Calculated properties

Calculations on substitutional Cd on the Al site (Cd<sub>Al</sub>) (site 2 of 2) in Al<sub>3</sub>Ga<sub>2</sub>N<sub>5</sub> (space group Imm2) (1 in 15) with BEEF-vdW yield a theoretical largest gap near E<sub>F</sub> of 2.580 eV and a theoretical ε(lowest unoccupied) − ε(highest occupied) of 0.000 eV. Experimentally, Al0.6Ga0.4N (alloy, wurtzite, P63mc) has a band gap of 4.72 eV (film, 295 K, optical transmission). With r2SCAN meta-GGA, we obtain for substitutional Ag on the Zn site (Ag<sub>Zn</sub>) in ZnBe<sub>2</sub>Te<sub>3</sub> (space group Cc) (1 in 6) a ΔE<sub>sub</sub> of 1.61 eV. With r2SCAN meta-GGA, we obtain for Pd<sub>5</sub>FeSb (space group P4/mmm) a N(E) within ~0.4 eV of E<sub>F</sub> of 0.392 states/eV per atom and a maximum site-projected spin moment of 3.585 μ_B. Calculations on the Al<sub>5</sub>RhIr<sub>4</sub>(110) surface (space group P4/mmm) (4.2 Å film) with GGA-PBEsol yield a WF of 5.04 eV. With r2SCAN+SOC, we obtain for substitutional Se on the S site (Se<sub>S</sub>) in Zr<sub>2</sub>PS<sub>2</sub> (space group R-3m) (1 in 14) a N(E) within ~0.4 eV of E<sub>F</sub> of 0.331 states/eV per atom. With GGA-PBEsol, we obtain for the α-ZrSi(110) surface (9.9 Å film) a WF of 4.02 eV. With SevenNet-0 (machine-learned potential), we obtain for FePt3Ga (space group C2/c) (remark: without LO-TO splitting) a highest optical phonon frequency at Γ of 211 cm^-1. Calculations on a neutral vacant B site (Va<sub>B</sub>) (site 1 of 3) in Al<sub>2</sub>B<sub>5</sub>N<sub>7</sub> (space group Cm) (42-atom cell, from the pure elements) with r2SCAN+rVV10 (remark: doubtful: it includes the strain energy of another functional's geometry) yield a formation enthalpy of 7.47 eV. Calculations on a neutral Ca vacancy in Ca2ZrPd9 (space group P4/mmm) (24-atom cell, from the pure elements) with OFR2 (remark: doubtful: it includes the strain energy of another functional's geometry) yield a formation enthalpy of 3.92 eV. Calculations on a neutral Sc vacancy (site 2 of 3) in Sc5AlN6 (space group Cmmm) (24-atom cell) with r2SCAN50 (remark: doubtful: the step to a band edge, which was taken from another method's bands, may not hold here) yield a theoretical largest gap near E<sub>F</sub> of 0.597 eV. Calculations on a neutral F interstitial in V2Te9 (space group C2/c) (44-atom cell) with r2SCAN+D3(BJ)-ATM (remark: doubtful: the cells may be in different spin or electronic states, so their differences needn't come from the stated change) yield a net magnetic moment of the simulation cell (spin only) of 7 μ_B and a maximum site-projected spin moment of 1.560 μ_B. Calculations on the Zr<sub>5</sub>HfC<sub>4</sub>(100) surface (space group C2/m) (20.8 Å film) with vdW-DF3-opt2 yield a WF of 3.45 eV.